Formula & Symmetry & Theory & Volume [Å³ per atom] & lab value \\
\hline
intermetallic Rh$_3$Pd$_2$In$_6$ & P4/mmm, #123 & GGA-PBE & 18.6 & - \\
intermetallic MnCo$_3$ & Pm-3m, #221 & r²SCAN & 11.7 & - \\
IPSr$_2$ & R-3m, #166 & HSEsol & 33.6 & - \\
Be$_4$Ti$_3$O$_8$ (beryllium titanium oxide) & C2/m, #12 & GGA-PBE & 9.0 & - \\
HgGa$_2$Te$_4$ (mercury gallium telluride) & Cmce, #64 & r2SCAN+rVV10 & 32.8 & - \\
2H-Se$_2$W & - & r2SCAN+D4 & 22.6 & volume = 20.15 Å³/atom (diffraction) \\
Cl$_2$·H$_2$O & P2/c, #13 & r2SCAN+D4 & 15.4 & - \\
MgO2 & Pa-3 & r²SCAN & 9.4 & - \\
HgPdF$_4$ (mercury palladium fluoride) & I4/mcm, #140 & r2SCAN+rVV10 & 13.6 & - \\
HgTlSi$_{7}$As & R3m & r2SCAN+rVV10 & 23.4 & - \\
KGdCuO3 & C2/m & r²SCAN & 14.4 & - \\
Ba$_2$IO$_6$Rb & P2$_1$/m, #11 & GGA-PBE & 17.6 & - \\
Li5AgBi2 & P-4m2 & GGA-PBE & 19.5 & - \\
ScAl3CO4 & R3m & r²SCAN & 10.4 & - \\
Co3Si4O12 & C2/m & r2SCAN+U & 11.7 & - \\
intermetallic Eu$_3$Hg$_2$ & P4/mbm, #127 & r²SCAN & 32.3 & - \\
NiMn$_{12}$Cl$_{26}$ (nickel manganese chloride) & P-3, #147 & r2SCAN+U+rVV10 & 22.2 & - \\
TlTiTe2 & R3m & r2SCAN+rVV10 & 28.2 & - \\
intermetallic Zr$_2$Al & I4/mmm, #139 & GGA-PBE & 20.8 & - \\
HNaO$_5$Si$_2$ & P2$_1$, #4 & r2SCAN+rVV10 & 12.2 & - \\
UPt$_2$GaSi (uranium platinum gallium silicide) & I4mm, #107 & r²SCAN & 17.8 & - \\
Heusler DyInPd$_2$ & - & GGA-PBE & 19.6 & volume = 18.97 Å³/atom (diffraction) \\
tetragonal O$_3$SrTi & I4/mcm, #140 & GGA-PBE & 12.2 & volume = 11.84 Å³/atom (diffraction) \\
intermetallic YNi$_2$Ga$_2$ & I4/mmm, #139 & r²SCAN & 16.1 & - \\